Ge2SiC3 [P3m1] was studied in r2SCAN+D3(BJ), where its enthalpy of formation equals 0.21 eV atom⁻¹. trigonal Cr₃TaCN₃ [P3m1, No. 156] (+1.6% uniaxial strain parallel to [0001]) was studied in PET-MAD-S 1.6 (machine-learned potential), where its average volume per atom equals 9.0 Å³/atom. Within GGA-PBE, cristobalite-type boron arsenate (+2% uniaxial strain parallel to [110]) is found to have a cell length a of 4.636 Å, a lattice parameter c of 6.815 Å, a crystallographic density Dx of 3.396 g/cm^3, an average nearest-neighbor distance of 1.522 Å, a min. O–1NN distance of 1.482 Å and a longest O bond length in the first coordination shell of 1.483 Å. Experiment gives unstrained BAsO4 (I-4) a density of 3.64 g/cm³. Experiment gives unstrained BAsO4 (tetragonal, I-4) a = 4.467, c = 6.79 Å. 8H-silicon carbide ((0001) plane strained biaxially by +1.5%) was studied in GGA-PBE, where its average volume per atom equals 10.8 Å³/atom. In the lab, unstrained SiC (8-layer polytype, P63mc) shows a volume of 10.34 Å³/atom (diffraction). Within GGA-PBEsol, cubic ordered Si₀.₆₂₅Ge₀.₃₇₅ [P-43m, No. 215] ((110) plane strained biaxially by -2%) is found to have an average volume per atom of 20.3 Å³/atom. rhombohedral Zr₄NbN₅ [R-3m, No. 166] was studied in PET-OMAD-S (machine-learned potential), where its B0 equals 253 GPa. Within GGA-PBEsol, orthorhombic ZrNbHf₂Si₄ [Pmmm, No. 47] (at the lattice parameters of ZrNbMo₂Si₄) is found to have an average nearest-neighbor distance of 2.570 Å and a mean radius of the first coordination shell around the hafnium site of 2.769 Å. orthorhombic LaLuAl₂O₆ [Pmma, No. 51] (Pmma ordering, 33% unlike pairs) was studied in MACE-MPA-0 (machine-learned potential), where its ΔE relative to the Imm2 configuration equals 7.889 meV/atom. trigonal MoReSn₂S₈ [P3m1, No. 156] (uniaxial ε_[11-20] = +2.4%, ε⊥ = 0) was studied in PBE+D3(BJ), where its average nearest-neighbor distance equals 2.500 Å, its min. Re–1NN distance equals 2.419 Å and its longest Re bond length in the first coordination shell equals 2.434 Å. Within PBE+D3(BJ), rhombohedral ScSbSe₂Te [R3m, No. 160] (+2.25% uniaxial strain parallel to [1-100]) is found to have an average volume per atom of 26.5 Å³/atom. cubic BaFeO₃ [Pm-3m, No. 221] ((001) plane strained biaxially by +1%) was studied in r²SCAN, where its density of electronic states g(E) within roughly 0.2 eV on either side of the Fermi level equals 0.139 states/eV per atom, its spin polarization near EF equals 52.14 % and its largest atomic spin magnetic moment equals 3.414 μ_B. Within GGA-PBEsol, orthorhombic ordered Ge₀.₂₅Si₀.₇₅O₂ [Immm, No. 71] ((010) plane strained biaxially by -1.5%) is found to have a longest Si bond length in the first coordination shell of 1.832 Å and an out-of-plane strain normal to (010) of 0.524 %. Within PBE+D3(BJ), 1T-tin diselenide (at 1 GPa) (remark: without LO-TO splitting) is found to have an ω_max(Γ) of 242 cm⁻¹. Ti3MoCo8 [R3m] was studied in GGA-PBE (remark: doubtful: it includes the strain energy of another functional's geometry), where its enthalpy of formation equals -0.19 eV atom⁻¹. α-Sn [Fd-3m] was studied in GFN1-xTB (tight binding), where its energy relative to the β-Sn phase equals 642.4 meV/atom. Within GGA-PBEsol, Cu2AuIn [F-43m] (at 4 GPa) (remark: without LO-TO splitting) is found to have an ω_max(Γ) of 177 cm⁻¹. orthorhombic InB₂N₂P [Amm2, No. 38] was studied in r2SCAN+rVV10, where its enthalpy of formation equals -0.06 eV atom⁻¹. Within GGA-PBE, trigonal InGa₂BAs₄ [P3m1, No. 156] is found to have a cell length a of 3.965 Å, a lattice parameter c of 13.29 Å, a crystallographic density Dx of 5.182 g/cm^3 and an average nearest-neighbor distance of 2.374 Å. Within r²SCAN, hexagonal NaSb [P6₃/mmc, No. 194] (remark: doubtful) is found to have a ⟨vF⟩ of 3.715 10⁵ m/s. Within GGA-PBE, In3PSb2 [I-4m2] (remark: doubtful) is found to have a C44 of 27.52 GPa, a Poisson's ratio (Hill) of 0.283, a Vickers hardness (empirical model) of 3.259 GPa, a vL (polycrystal) of 3.720 km s⁻¹, a vt (polycrystal) of 2.045 km s⁻¹ and a Debye temperature (elastic) of 211.2 K. rhombohedral In₂GaAlSb₄ [R3m, No. 160] was studied in GGA-PBEsol, where its C44 equals 21.29 GPa, its Poisson's ratio (Hill) equals 0.285, its Vickers hardness (empirical model) equals 3.546 GPa, its vL (polycrystal) equals 3.835 km s⁻¹, its vt (polycrystal) equals 2.103 km s⁻¹ and its Debye temperature (elastic) equals 220.3 K. Within GGA-PBEsol, InBiF4 [Cmmm] (remark: without LO-TO splitting) is found to have an ω_max(Γ) of 406 cm⁻¹. Within PBE0@PBE, orthorhombic SnWO₅ [Pmn2₁, No. 31] (biaxially strained by -4.5% in the (010) plane, cell otherwise fixed) is found to have a theoretical smallest direct gap of 3.756 eV. TiTaSiGe [Pmm2] (+1% uniaxial strain along [010]) was studied in r²SCAN, where its cell length a equals 3.500 Å, its b lattice parameter equals 7.704 Å, its lattice parameter c equals 4.714 Å, its crystallographic density Dx equals 8.608 g/cm^3, its average nearest-neighbor distance equals 2.599 Å and its min. Si–1NN distance equals 2.567 Å.